DFT results

Within GLLB-SC, beta-silicon nitride (initially P63/m) is found to have a calculated lowest direct band-gap energy E_dir of 7.276 eV. Experimentally, Si3N4 (γ, spinel, Fd-3m) has a band gap of 5.05 eV.
Within PBEsol, a 2D sheet of PtSSe (under an in-plane biaxial strain of -0.8%) is found to have a calculated lowest direct band-gap energy E_dir of 1.649 eV.
Ta₂O₅ (tantalum pentoxide) (space group #59) was studied in HSE06@PBE, where its calculated lowest direct band-gap energy E_dir equals 4.565 eV. Experimentally, Ta2O5 (Amm2) has a band gap of 4.0 eV (powder, diffuse reflectance).
Al₄AsP₃ (space group #215) (ε_biax = +0.75% in the (111) plane) was studied in PBEsol, where its calculated lowest direct band-gap energy E_dir equals 1.110 eV.
Within HSE06, GeHf₂O₆ (space group #21) (ε_biax = +2% in the (100) plane) is found to have a calculated lowest direct band-gap energy E_dir of 5.903 eV.
BiTlS3 (space group R3c) (at 0.5 GPa) was studied in PBE0, where its calculated lowest direct band-gap energy E_dir equals 1.745 eV.
Within LDA, HgZnTe2 (space group P3m1) (remark: doubtful: the gap is so narrow that the bands may be crossed or inverted) is found to have a calculated lowest direct band-gap energy E_dir of 0.139 eV.
MgAl2SnO6 (space group R32) (at 12 GPa) was studied in LDA, where its calculated lowest direct band-gap energy E_dir equals 1.838 eV.
Within vdW-DF-cx, HgMgS₂ (space group #160) (+3% biaxial strain in (0001), no Poisson relaxation) is found to have a calculated lowest direct band-gap energy E_dir of 0.702 eV.
InGa3Se3S (space group P3m1) (at 4 GPa) was studied in LDA+SOC, where its calculated lowest direct band-gap energy E_dir equals 0.564 eV.
AlN₆Y₅ (space group #157) was studied in HSE06@PBE, where its calculated lowest direct band-gap energy E_dir equals 2.722 eV.
Within HSE06@PBE, rock-salt sodium bromide (ε_biax = -1.2% in the (001) plane) is found to have a calculated lowest direct band-gap energy E_dir of 5.211 eV. As measured, unstrained NaBr (NaCl structure, Fm-3m) has a band gap of 7.5 eV (approximate value).
Within revPBE, CaO (calcium oxide) is found to have a calculated lowest direct band-gap energy E_dir of 4.019 eV. In experiments on it, the smallest direct gap is 7.08 eV (assigned to Γ though others put the least direct gap at X, at an unstated temperature).
Within PBEsol, AlAs₃Ga₂ (space group #156) (P3m1 site ordering, fraction of unlike pairs = 17%) is found to have a calculated lowest direct band-gap energy E_dir of 0.400 eV.
Within HSE06@PBE, GeO₂ (germanium dioxide) (space group #181) is found to have a calculated lowest direct band-gap energy E_dir of 4.908 eV. Experimentally, GeO2 (rutile, P42/mnm) has a band gap of 4.68 eV (10 K, optical absorption).
Within HSE06@PBE, a 2D sheet of BiLaOS₂ (under an in-plane biaxial strain of +3%) is found to have a calculated lowest direct band-gap energy E_dir of 1.413 eV.